L12 Al₃Ti
functional: r2SCAN
volume per atom: 15.5 Å³/atom

wurtsalt ZrZnN₂
functional: HSE06
volume per atom: 12.2 Å³/atom

rhombohedral CuLiO₂ (No. 166)
functional: HSE06
volume per atom: 8.5 Å³/atom

tetragonal Fe₅Si₂P (No. 140)
functional: r2SCAN
volume per atom: 11.5 Å³/atom

hexagonal ZrBr₃ (No. 193)
functional: r2SCAN+rVV10
volume per atom: 30.6 Å³/atom

tetragonal PtMn (No. 123)
functional: r2SCAN
volume per atom: 14.7 Å³/atom
measured: volume 14.66 Å³/atom (diffraction)

cubic HgPtNa₂ (No. 216)
functional: r2SCAN
volume per atom: 19.6 Å³/atom

cubic ordered Mg₀.₅Zn₀.₅ (No. 221)
functional: r2SCAN
volume per atom: 17.4 Å³/atom

Zr2VIr5B2 (P4/mbm)
functional: PBE
volume per atom: 14.0 Å³/atom

Li5Pt2H12 (C2)
functional: r2SCAN
volume per atom: 9.3 Å³/atom

monoclinic Ni₄LiO₅ (No. 12)
functional: r2SCAN+U
volume per atom: 8.9 Å³/atom

trigonal Mg₂BaP₂ (No. 164)
functional: HSE06
volume per atom: 25.0 Å³/atom

tetragonal HgSrF₄ (No. 141)
functional: r2SCAN
volume per atom: 15.2 Å³/atom

monoclinic ZnCdPN₃ (No. 9)
functional: HSEsol
volume per atom: 11.2 Å³/atom

Cs2HfZrTe6 (Fm-3m)
functional: r2SCAN
volume per atom: 37.1 Å³/atom

cubic Bi₃Zr₄ (No. 220)
functional: r2SCAN
volume per atom: 24.6 Å³/atom

rhombohedral Sn₂LiP₂ (No. 166)
functional: rev-vdW-DF2
volume per atom: 22.2 Å³/atom

triclinic ordered MoNI₀.₅Cl₂.₅ (No. 2)
functional: r2SCAN+D4
volume per atom: 26.3 Å³/atom

orthorhombic Re₅Mo₂W (No. 65)
functional: PBE
volume per atom: 15.4 Å³/atom

Na2LiBO3 (P-1)
functional: r2SCAN
volume per atom: 10.5 Å³/atom

GeSi2O6 (C2)
functional: PBE
volume per atom: 13.6 Å³/atom

TiNi9Si2 (P4/mmm)
functional: r2SCAN
volume per atom: 10.7 Å³/atom

orthorhombic NbAgRb₂S₄ (No. 70)
functional: r2SCAN
volume per atom: 30.2 Å³/atom
measured: volume 29.60 Å³/atom (diffraction)

hexagonal RuUGe (No. 189)
functional: r2SCAN
volume per atom: 18.4 Å³/atom

Mn2ScSbO6 (R3)
functional: r2SCAN
volume per atom: 11.5 Å³/atom

orthorhombic Lu₃O₄Cl (No. 63)
functional: PBE
volume per atom: 14.8 Å³/atom

orthorhombic Ni₃CoMoB₅ (No. 38), non-spin-polarized
functional: r2SCAN
volume per atom: 8.4 Å³/atom

orthorhombic PbCa₂ (No. 62)
functional: r2SCAN
volume per atom: 32.6 Å³/atom

tetragonal MnGeIrO₆ (No. 113)
functional: r2SCAN
volume per atom: 9.8 Å³/atom

orthorhombic MnLi₂SeS (No. 24)
functional: r2SCAN
volume per atom: 19.8 Å³/atom

CdGeN2 (I-42d)
functional: HSEsol
volume per atom: 12.7 Å³/atom

orthorhombic HfCs₂Te₂Se (No. 36)
functional: r2SCAN
volume per atom: 44.2 Å³/atom